Calculated properties

With DFT-PBEsol, we obtain for Au1 Sc1 Sn1 [P-62m] a single-crystal elastic constant C33 of 125.3 GPa, a single-crystal elastic constant C44 of 40.24 GPa, a Poisson's ratio (Voigt–Reuss–Hill average) of 0.340, a longitudinal sound velocity vl (polycrystalline) of 3.970 km/s, a speed of sound (shear waves, polycrystal) of 1.953 km/s and a Debye temperature (elastic) of 238.0 K.

With WC, we obtain for La2 O7 Pd2 [Fd-3m] a hole eff. mass (directional harmonic avg.) of 1.673 m_e.

Calculations on Al6 Si5 [R-3c] (+2% uniaxial deformation along [0001]) with TPSS yield an average volume per atom of 19.4 Å^3/atom.

With DFT-HSE06, we obtain for K2 Se2 Zn1 [Ibam] (keeping the K2MnSe2 lattice) a theoretical smallest valence-to-conduction band gap at the same k-point of 2.978 eV. As measured, unstrained K2 Se2 Zn1 (Ibam) has a band gap of 3.4 eV (powder, diffuse reflectance).

With DFT (LDA), we obtain for Ag8 Cu1 Sn3 [P3m1] (remark: doubtful) a density of states N(E) averaged over approximately EF ± 0.4 eV of 0.358 states/eV per atom.

With DFT-PBEsol, we obtain for Cd1 Cs1 Mg3 P3 [Pmm2] (keeping the CsMg3CdAs3 lattice) a hole eff. mass (directional harmonic avg.) of 1.182 m_e, a VRH shear modulus G of 14.03 GPa, a VRH-averaged elastic modulus E of 34.91 GPa, a Poisson's ratio (Voigt–Reuss–Hill average) of 0.244 and a longitudinal sound velocity vl (polycrystalline) of 3.587 km/s.

Calculations on Cr1 Rh5 [P4/mmm] (-1.2% uniaxial deformation along [100]) with PET-OMat-S (machine-learned potential) yield an average volume per atom of 13.6 Å^3/atom.

Calculations on As4 Se7 Sn1 [P-3m1] (uniaxial ε_[11-20] = +2.4%, ε⊥ = 0) with B1WC yield a theoretical VBM–CBM gap of 0.63 eV.

With MACE-MPA-0 (machine-learned potential), we obtain for Ag2 Ba1 S3 Se1 Si1 [P21] a compression modulus of 31 GPa.

Calculations on Ga1 Li1 Se4 Sn1 [I-4] with vdW-DF yield a theoretical smallest valence-to-conduction band gap at the same k-point of 1.650 eV.

With PET-OMat-S (machine-learned potential), we obtain for Cr5 Rb1 S8 [C2/m] (under biaxial strain of +0.5% in the (001) plane) an E(ε) − E(0) of 0.384 meV per atom and a half-trace of the in-plane stress tensor (compression negative) of 0.635 GPa.

Calculations on In1 N2 Sc1 [P-3m1] (ordering with P-3m1 symmetry, 25% of pairs unlike) with DFT (LDA) (remark: doubtful: it includes the strain energy of another functional's geometry) yield a configurational energy relative to the ordered P-3m1 structure containing 50% unlike pairs of -9.399 meV per atom.

With DFT-r2SCAN, we obtain for Ag2 Ir1 Mn3 [Pm] (ε_biax = -3% in the (001) plane, all other strains zero) a magnetic moment per atom of 0.63 Bohr magnetons per atom.

Calculations on Al5 As2 N2 P1 [R3m] (ordering with R3m symmetry, 30% of pairs unlike) with DFT-PBEsol yield an average volume per atom of 16.9 Å^3/atom.

With TM, we obtain for Fe1 Ga1 Ir1 Ni1 [F-43m] a heat of formation of -0.26 eV/atom.

With DFT-r2SCAN, we obtain for Pd2 Ti1 [I4/mmm] (-3% uniaxial deformation along [100]) a cell parameter along the c axis of 8.662 angstrom, a crystal density of 9.439 g cm⁻³, an average nearest-neighbor distance of 2.677 angstrom, a distance from palladium to the closest atom in its first coordination shell of 2.677 angstrom, a maximum first-shell bond length around palladium of 3.361 angstrom and a mean ε_trans of 1.567 %. Experimentally, unstrained Pd2 Ti1 (MoSi2 type, I4/mmm) has a = 3.24, c = 8.48 Å.